Calculations on LiC5H3O4N2·H2O (P1) with r2SCAN+rVV10 yield a volume per atom of 9.1 Å3/atom. Experiment gives it a volume of 9.52 Å³/atom (110 K, diffraction).
With HSE06 hybrid DFT, we obtain for Rb4PdPtAs2 (C2/m) a calculated energy gap of 0.00 eV.
Calculations on L12 Al3Lu with r2SCAN meta-GGA yield a Lu 5d partial density of states at the Fermi level per eV per Lu atom of 0.43, a Lu 4f partial density of states at the Fermi level per eV per Lu atom of 0.005 and an Al 3p partial density of states at the Fermi level per eV per Al atom of 0.17.
With r2SCAN+U, we obtain for orthorhombic TiMnSr4O8 (Cmmm, #65) a modulus of the titanium nuclear quadrupole coupling e²Qq/h of 12.9 MHz and a highest-frequency Ti NQR line of 2.77 MHz.
With r2SCAN meta-GGA, we obtain for rhombohedral Al6Ga12W (R-3, #148) an interband contribution to ε2 at 3 eV of 22 and an interband contribution to ε2 at 5 eV of 5.5.
With r2SCAN meta-GGA, we obtain for hexagonal Ga3Ir2RuZr3 (P-62m, #189) an average QTAIM atomic volume of Zr of 13.2 Å^3, an average QTAIM atomic volume of Ru of 19.8 Å^3, an average QTAIM atomic volume of Ir of 23.4 Å^3 and an average QTAIM atomic volume of Ga of 15.2 Å^3.
With r2SCAN shifted to the HSE06 gap, we obtain for RaZn2As2 (I4/mmm) a refractive index for 589 nm light polarised normal to the c axis of 3.76 and a nc(589 nm) of 3.90.
Calculations on triclinic V6Fe4Mn3O24 (P-1, #2) with r2SCAN+U yield a conduction-band effective mass of 12.00 mₑ.
Calculations on monoclinic RuNdSi2 (P21/m, #11) with r2SCAN meta-GGA yield a formation energy per atom of -0.90 eV atom⁻¹.
Calculations on triclinic Cr2BiSrO6 (P1, #1) with r2SCAN+U yield a calculated min. direct gap of 0.50 eV and a calculated fundamental gap including spin–orbit effects of 0.31 eV.
Calculations on Sc2Co3Si (R-3m) with r2SCAN meta-GGA yield a bandwidth of hyperbolic dispersion of 0.00 eV and an average imaginary part of the interband relative permittivity (800–2500 nm) of 45.
With r2SCAN meta-GGA, we obtain for monoclinic BeNa2SiO4 (P21/c, #14) an average QTAIM atomic volume of Na of 8.3 Å^3, an average QTAIM atomic volume of Be of 1.4 Å^3, an average QTAIM atomic volume of Si of 2.8 Å^3 and an average QTAIM atomic volume of O of 16.3 Å^3.
With r2SCAN+rVV10, we obtain for monoclinic K3BS3 (P21/c, #14) an electron effective mass mn* (density of states) of 7.2 mₑ, a NC (300 K) of 4.9e+20 cm^-3, a splitting between the lowest and second-lowest conduction bands of 0.00 eV, a valence-band hole effective mass of 2.9 mₑ, a hole DOS mass mdh of 3.2 mₑ and a 300 K effective density of valence-band states NV of 1.5e+20 cm^-3.
With r2SCAN meta-GGA, we obtain for tetragonal Rh4ZrSr2Sb3 (P-4m2, #115) a main component Vzz of the EFG tensor at Sr of 1.76 ×10²¹ V/m², a η of the EFG at Sr of 0.57, a modulus of the strontium nuclear quadrupole coupling e²Qq/h of 13.0 MHz, a highest-frequency Sr NQR line of 2.11 MHz, a main component Vzz of the EFG tensor at Zr of 6.99 ×10²¹ V/m² and a η of the EFG at Zr of 0.00.
Calculations on orthorhombic GaAu6Ag5 (Cmmm, #65) with r2SCAN meta-GGA yield an average imaginary part of the interband relative permittivity (800–2500 nm) of 36.
With r2SCAN meta-GGA, we obtain for orthorhombic Y3GeC (Pnma, #62) a (ρλ)_max (worst transport axis) of 56.5 ×10⁻¹⁶ Ω m² and a spin polarisation of the current of 74 %.